Q: What does HSE06 give for Cd4Te3S (P-43m)?
A: The computed least direct gap is 1.45 eV.

Task: estimate the HSE06 result for ScInS3 (I41/amd).
Answer: computed least direct gap 2.45 eV, computed band gap with spin-orbit coupling 2.43 eV, density 3.63 g/cm³ and energy above competing phases 23 meV/atom

Task: estimate the r2SCAN result for BaCa(O2)2 (P-1).
Answer: computed least direct gap 3.11 eV

Q: What does HSE06 give for BiAl2Se4 (P4/nnc)?
A: The computed least direct gap is 3.06 eV.

Q: What does HSE06 give for Ca3Al2TiSi3O13F2 (Cc)?
A: The computed least direct gap is 5.19 eV.

Task: estimate the HSE06 result for MgSn2O3 (Pnma).
Answer: computed least direct gap 2.11 eV, computed band gap with spin-orbit coupling 1.67 eV, density 5.42 g/cm³ and energy above competing phases 109 meV/atom

Task: estimate the HSE06 result for CsCa(CO3)F (P-62m).
Answer: computed least direct gap 6.38 eV and computed band gap with spin-orbit coupling 6.38 eV

Q: What does HSEsol give for orthorhombic calcium bismuth tantalate?
A: The computed least direct gap is 4.20 eV, the computed band gap with spin-orbit coupling is 4.03 eV, the density is 8.76 g/cm³ and the energy above competing phases is -26 meV/atom.

Task: estimate the HSE06 result for Sr3In2P4 (Pnnm).
Answer: computed least direct gap 1.33 eV

Task: estimate the HSE06 result for yavapaiite-type BaMo(PO4)2.
Answer: computed least direct gap 2.10 eV and density 4.09 g/cm³

Task: estimate the r2SCAN+rVV10 result for MgZn3O4 (Pmn21).
Answer: computed least direct gap 1.91 eV
When MgZn3O4 (alloy, P63mc) is measured, the band gap is 3.83 eV (film, optical absorption).

Q: What does HSE06 give for B1 yttrium nitride?
A: The computed least direct gap is 1.54 eV, the computed band gap with spin-orbit coupling is 1.06 eV, the density is 5.87 g/cm³ and the energy above competing phases is -306 meV/atom.
As measured, it has a smallest direct gap of 1.45 eV (powder, optical absorption edge), a band gap of 1.5 eV and a density of 5.9 g/cm³ (cubic, theoretical density).

Task: estimate the r2SCAN result for NaAlTe2 (Ibam).
Answer: computed least direct gap 1.85 eV

Task: estimate the HSE06 result for SrGaTaO5 (C2/c).
Answer: computed least direct gap 5.31 eV and computed band gap with spin-orbit coupling 5.22 eV

Q: What does HSE06 give for kyawthuite (BiSbO4) (C2/c)?
A: The computed least direct gap is 4.41 eV.

Task: estimate the HSE06 result for BiAuCl6 (P-1).
Answer: computed least direct gap 2.77 eV and computed band gap with spin-orbit coupling 2.73 eV